Task: estimate the LAK result for HfTi4N5 [R-3m].
Answer: density of states within about 0.4 eV of the Fermi level 0.396 states/eV per atom

Q: What does DFT (PBEsol) give for NbRu2Ti (110) [Fm-3m, #225] (8.7 Å thick)?
A: The work function is 4.54 eV.

Task: estimate the TPSS result for Mg5SSe3Te (100) [Imm2, #44] (4.3 Å thick) (remark: doubtful: it includes the strain energy of another functional's geometry).
Answer: surface energy 0.37 J/m2

Q: What does GW (G0W0@PBE) give for Rb2ZrF6 [P-3m1, #164]?
A: The calculated band gap is 10.97 eV.

Q: What does DFT (PBE) give for a free-standing 2D crystal of BN?
A: The ionization potential is 5.80 eV.

Q: What does SevenNet-l3i5 (machine-learned potential) give for ScAlO3 [C2/m, #12]?
A: The volume is 11.6 Å³/atom.
When ScAlO3 (Pnma) is measured, the volume is 9.30 Å³/atom (293 K, diffraction).

Task: estimate the DFT (PBE) result for SrGaAl2Si (11-20) [P-3m1, #164] (6.3 Å thick).
Answer: mean distance to the nearest neighbour 2.641 Å, distance between the film's outermost nuclei 4.539 Å and shortest distance between two atoms 2.461 Å

Q: What does PBE+D3(BJ) give for Hg4CdSeTe4 (11-20) [R3m, #160] (4.6 Å thick) (remark: doubtful: it includes the strain energy of another functional's geometry)?
A: The surface energy is 0.36 J/m2.

Task: estimate the DFT (PBE) result for MgZn3O4 [Pm-3m].
Answer: density 5.889 g/cm³, mean distance to the nearest neighbour 2.156 Å, lattice constant a 4.313 Å, mean distance from Mg to its 6 nearest neighbours 2.156 Å and mean distance from Zn to its 6 nearest neighbours 2.156 Å

Q: What does DFT (PBEsol) give for a N dopant on an O site (next to 2 Ge and 1 Ti) in TiGeO4 [Cmmm, #65] (12.5% N-doped)?
A: The net spin moment of the cell is 1 μB and the largest spin moment on one atom is 0.568 μB.

Task: estimate the r2SCAN+rVV10 result for Sn6Ge3Si5 [Cm].
Answer: density of states within about 0.4 eV of the Fermi level 0.074 states/eV per atom

Q: What does DFT (PBEsol) give for Ba3SrBi2 [Immm, #71]?
A: The lowest optical phonon at the zone centre (negative if imaginary) is 37.84 cm⁻¹.

Task: estimate the PBE+D3(BJ) result for Bi substituting for Se (site 4 of 4) in Zr2SSe2Te [P3m1] (1 in 12) (remark: doubtful).
Answer: density of states within about 0.4 eV of the Fermi level 0.512 states/eV per atom

Task: estimate the DFT (PBE) result for a neutral C vacancy in Nb2C [P-3m1, #164] (27 atoms/cell).
Answer: density of states within about 0.4 eV of the Fermi level 0.600 states/eV per atom

Task: estimate the HSE06+D3(BJ) result for the (001) surface of monoclinic HfO2 [P21/c] (7.9 Å film).
Answer: calculated band gap 5.86 eV
In the lab, bulk HfO2 (monoclinic, P21/c) shows a band gap of 5.8 eV.

Q: What does DFT (PBEsol) give for chalcopyrite CuInSe2 (110) (4.1 Å thick)?
A: The mean distance to the nearest neighbour is 2.420 Å, the distance between the film's outermost nuclei is 2.692 Å and the shortest distance between two atoms is 2.318 Å.